First-principles data

Q: What does SevenNet-l3i5 (machine-learned potential) give for InGaSe2 (P4/mmm)?
A: The C44 is 16.97 GPa, the ν (Hill average) is 0.308, the longitudinal sound speed in the polycrystalline material is 3.548 km s⁻¹, the S-wave velocity of the polycrystalline material is 1.870 km s⁻¹ and the Debye temperature derived from elastic moduli is 215.7 K.

Task: estimate the PBE+D3(BJ) result for 2H-WSe2 (+1% uniaxial strain along [1-100]).
Answer: average volume per atom 20.0 Å³ per atom
When unstrained WSe2 (P63/mmc) is measured, the volume is 20.15 Å³/atom (diffraction).